First-principles data

Within r²SCAN, CoTiF6 in Fm-3m, #225 (-4.5% isotropic strain within the (001) plane) (remark: not the ground state) is found to have a total magnetic moment per atom of 0.38 μB/atom. Co3Pd in Imm2, #44 (FM state) was studied in r²SCAN, where its total magnetic moment per atom equals 1.50 μB/atom. Fe2AlB2 MAB phase (+1% isotropic strain within the (100) plane) was studied in PBE, where its total magnetic moment per atom equals 0.54 μB/atom. In the lab, unstrained Fe2AlB2 (Cmmm) shows a saturation moment per atom of 0.48 μB (2 K, saturation magnetisation). TiAl in P-6m2, #187 was studied in LDA (remark: doubtful), where its total magnetic moment per atom equals 0.00 μB/atom. Within PBEsol, AlInMnNi in P4/mmm, #123 (+3% isotropic strain within the (001) plane) is found to have a total magnetic moment per atom of 0.64 μB/atom. Within B3LYP, H2NiO2 in P-3m1, #164 (2 GPa) is found to have a total magnetic moment per atom of 0.40 μB/atom. Within PBE, Ti8NiCu3 in P4/mmm, #123 is found to have a total magnetic moment per atom of 0.00 μB/atom. hcp Tb was studied in PBEsol, where its total magnetic moment per atom equals 5.95 μB/atom. Experimentally, it has a saturation moment per atom of 9.34 μB (low-temperature saturation magnetization). Within PW91, L12 PtNi3 in Pm-3m is found to have a total magnetic moment per atom of 0.62 μB/atom. Measurements on it find a saturation moment per atom of 0.38 μB (Cu3Au type (L1_2), ordered, annealed, ordered; extrapolated to 0 K). LaCrGe3 in P6_3/mmc, #194 (+3% axial strain along [11-20] at fixed cross-section) was studied in vdW-DF-cx, where its total magnetic moment per atom equals 0.27 μB/atom. Experimentally, unstrained LaCrGe3 (hexagonal, P63/mmc) has a saturation moment per atom of 0.24 μB (magnetization). Within PBEsol, Mn2FeCoNi12 in Pmmm is found to have a total magnetic moment per atom of 1.16 μB/atom. Within PBEsol, La3FeAl2O9 in P4/mmm, #123 (-1% isotropic strain within the (001) plane) (remark: doubtful) is found to have a total magnetic moment per atom of 0.16 μB/atom.